Calculations on 211 MAX phase V2AlC with optB88-vdW yield a longitudinal speed of sound of 8.40 km/s, a transverse speed of sound of 5.15 km/s and a Debye temperature of 738 K. Measurements on it find a longitudinal speed of sound of 7.989 km/s (polycrystal, ultrasonic speeds of sound), a transverse speed of sound of 4.913 km/s (polycrystal, ultrasonic speeds of sound) and a Debye temperature of 681 K (211 MAX phase, calorimetric). Calculations on NiO in Fm-3m with DFT (PBEsol) yield a longitudinal speed of sound of 6.77 km/s, a transverse speed of sound of 3.28 km/s and a Debye temperature of 524 K. In the lab, it shows a longitudinal speed of sound of 6.58 km/s (298 K), a transverse speed of sound of 3.65 km/s (298 K) and a Debye temperature of 595 K (NaCl-type, T -> 0 K). With rVV10, we obtain for rock-salt KCl in Fm-3m a longitudinal speed of sound of 4.18 km/s, a transverse speed of sound of 2.30 km/s and a Debye temperature of 233 K. Experiment gives it a longitudinal speed of sound of 3.92 km/s (298 K), a transverse speed of sound of 2.18 km/s (sylvite) and a Debye temperature of 235 K (calorimetric, limit T to 0 K). With DFT-LDA, we obtain for rock-salt LiCl in Fm-3m a longitudinal speed of sound of 5.81 km/s, a transverse speed of sound of 3.46 km/s and a Debye temperature of 459 K. As measured, it has a longitudinal speed of sound of 5.26 km/s (298 K), a transverse speed of sound of 3.046 km/s (rock salt, 295 K, Hill average of single-crystal constants, ultrasonic pulse) and a Debye temperature of 422 K (calorimetric, low-temperature limit).